Calculated properties

We ran PBE on Ge4Bi3SbTe10 in Pm (remark: doubtful: the k-points may have missed a band edge, or a crossing of bands) and found that its calculated band gap is 0.33 eV.
When a (001)-oriented Cu surface (film 3.6 angstroms in thickness) is calculated with revPBE, the calculated band gap is 0.00 eV. In the lab, bulk Cu (Fm-3m) shows a band gap of 0 eV (a metal, no gap).
When In2Al3As5 in Imm2, No. 44 is calculated with PBE+D3, the calculated band gap is 0.92 eV.
We ran HSE06@PBE on InGa2P2As in Imm2, No. 44 and found that its calculated band gap is 1.19 eV.
We ran GLLB-SC on InGaP2 in P3m1 and found that its calculated band gap is 1.40 eV. Experimentally, Ga0.5In0.5P (alloy, F-43m) has a band gap of 1.98 eV.
When a (0001)-oriented alpha-quartz SiO2 surface (film 9.1 angstroms in thickness) is calculated with PBE, the calculated band gap is 3.64 eV. In experiments on bulk SiO2 (quartz, P3121), the band gap is 9.0 eV (approximate).
We ran HSE06@PBE on the (010) surface of GaAl2As3 in Imm2 (12.2 Å film) and found that its calculated band gap is 1.71 eV.
When the (0001) surface of hexagonal diamond Si in P63/mmc (12.6 Å film, hydrogen-capped) is calculated with HSE06@PBE, the calculated band gap is 1.33 eV. Measurements on bulk Si (4-layer polytype, P63/mmc) find a band gap of 1.2 eV (optical transmission).
We ran r2SCAN on the (110) surface of B2 LuAu in Pm-3m (5.0 Å film) and found that its calculated band gap is 0.00 eV. In experiments on bulk LuAu (CsCl type, Pm-3m), the band gap is 0 eV (a metal, no gap).
When a (110)-oriented rutile ZnF2 surface in P4_2/mnm, No. 136 (film 10.2 angstroms in thickness) is calculated with PBE0@PBE, the calculated band gap is 6.41 eV. Measurements on bulk ZnF2 (P42/mnm) find a band gap of 7.0 eV.
When a sheet of gamma-GaSe in R3m (1 layer) is calculated with HSE06@PBE, the calculated band gap is 2.89 eV. Measurements on GaSe (R3m) find a band gap of 3.5 eV (film, doped, 1 layer, 77 K, Scanning tunnelling spectroscopy).
When wurtzite SnC is calculated with PBE0@PBE, the calculated band gap is 2.53 eV.
When MgO is calculated with LDA (VWN), the calculated band gap is 4.71 eV. Measurements on it find a band gap of 7.5 eV (cubic).
When a 2D sheet of GeBi2Te4 in R-3m, No. 166 (2 layers thick) is calculated with LDA, the calculated band gap is 0.58 eV. Measurements on bulk GeBi2Te4 (R-3m) find a band gap of 0.2 eV.
We ran HSE06 on a (0001)-oriented Te-I surface (film 7.9 angstroms in thickness) and found that its calculated band gap is 0.00 eV. When bulk Te (P3121) is measured, the band gap is 0.34 eV (300 K).
We ran PBEsol on the (110) surface of Al2CoCu in P4/mmm (4.0 Å film) and found that its calculated band gap is 0.00 eV.